Calculated properties

According to PET-OMat-S (machine-learned potential), zirconia (Pa-3, No. 205) (pressurized to 8 GPa) (remark: doubtful: this method may have relaxed the cell to another structure than the given one) has a V/N of 11 A^3/atom. When ZrO2 (P21/c) at ambient pressure is measured, the volume is 11.72 Å³/atom (diffraction).
According to PBE+U, CrSbCo2O6 (Cmcm) has a V/N of 14 A^3/atom.
At the rev-vdW-DF2 level, Mo3TiS8 (P-6m2, No. 187) shows a V/N of 18 A^3/atom.
At the rSCAN level, L12 TiPt3 (Pm-3m, No. 221) shows a V/N of 15 A^3/atom. Experiment gives it a volume of 14.80 Å³/atom (diffraction).
At the GGA-PBEsol level, Al4GaN5 (R3m) shows a V/N of 11 A^3/atom.
At the SevenNet-0 (machine-learned potential) level, Pb2ZrNbO6 (P4/mmm, No. 123) (under biaxial strain of +1% in the (001) plane) shows a V/N of 15 A^3/atom.
At the GGA-PBE level, SrAl4 (I4/mmm) shows a V/N of 22 A^3/atom.
At the GGA-PBEsol level, BiAlO3 (R3m, No. 160) (under biaxial strain of -2.4% in the (0001) plane) shows a V/N of 11 A^3/atom.
At the r²SCAN level, NbHf2C2N (P3m1) shows a V/N of 12 A^3/atom.
According to PBE+D3(BJ), MoSSe (P63mc, No. 186) (under uniaxial strain of +1.6% in the [1-100] direction) has a V/N of 19 A^3/atom.
According to GGA-PBE, Hf3Mn2Cu9P7 (Amm2, No. 38) has a V/N of 14 A^3/atom.
At the GGA-PBE level, orthorhombic ZnSiN2 (Pna21) (+0.5% uniaxial strain along [100]) shows a V/N of 11 A^3/atom.
According to MACE-MPA-0 (machine-learned potential), SRO (I4/mcm, No. 140) (under biaxial strain of +2.4% in the (001) plane) has a V/N of 13 A^3/atom. Measurements on unstrained SrRuO3 (Pnma) find a volume of 12.08 Å³/atom (diffraction).
According to GGA-PBEsol, cubic SrNbO3 has a V/N of 13 A^3/atom. In the lab, SrNbO3 (Pnma) shows a volume of 13.07 Å³/atom (diffraction).
According to MACE-MPA-0 (machine-learned potential), MgZnGeO4 (Imma) (+2% uniaxial strain along [100]) has a V/N of 11 A^3/atom.
According to GGA-PBE, Cd2Hg2S3Te (P3m1, No. 156) has a V/N of 29 A^3/atom.
According to GGA-PBEsol, InScZnO4 (R3m, No. 160) (under biaxial strain of +0.8% in the (11-20) plane) has a V/N of 13 A^3/atom.
At the MACE-MPA-0 (machine-learned potential) level, PdAuSn8 (C222, No. 21) (under uniaxial strain of -1.5% in the [010] direction) shows a V/N of 25 A^3/atom.
At the GGA-PBE level, Ge3Sn (R3m, No. 160) (under uniaxial strain of +1.5% in the [11-20] direction) shows a V/N of 27 A^3/atom.
According to PBE+U, Mn3P4O6F6 (I-43m, No. 217) has a V/N of 15 A^3/atom.
According to LDA, TaWC2 (C2/m, No. 12) (under biaxial strain of -2.25% in the (001) plane) has a V/N of 10 A^3/atom.
At the CHGNet 0.3.0 (machine-learned potential) level, stannite-type copper cadmium tin selenide (under biaxial strain of +2% in the (001) plane) shows a V/N of 25 A^3/atom. When unstrained Cu2CdSnSe4 (I-42m) is measured, the volume is 24.26 Å³/atom (diffraction).
At the SevenNet-0 (machine-learned potential) level, WReO6 (P4/mmm, No. 123) (under biaxial strain of +1.5% in the (001) plane) shows a V/N of 14 A^3/atom.
At the rev-vdW-DF2 level, tetragonal iron telluride shows a V/N of 21 A^3/atom. In experiments on FeTe (P63/mmc), the volume is 17.67 Å³/atom (diffraction).
At the PET-MAD-S 1.6 (machine-learned potential) level, Na6LiAgS4 (C2/m) shows a V/N of 23 A^3/atom.
According to MEAM (force field), Mn3Fe3Ni4 (P4/mmm, No. 123) (under uniaxial strain of +3.6% in the [110] direction) has a V/N of 12 A^3/atom.
According to GGA-PBEsol, WTa7 (P2/m, No. 10) has a V/N of 17 A^3/atom.
According to r2SCAN+D3(BJ), BaSnO2Te (P4/mmm, No. 123) has a V/N of 22 A^3/atom.
At the GGA-PBE level, SnHfSi2O8 (C2, No. 5) shows a V/N of 21 A^3/atom.
According to RPBE, HZO (P-4m2, No. 115) has a V/N of 12 A^3/atom.
According to r²SCAN, CoPtGeSi (Pmn21, No. 31) has a V/N of 14 A^3/atom.
According to GGA-PBE, HgMnSSe (P3m1, No. 156) (remark: not the ground state) has a V/N of 26 A^3/atom.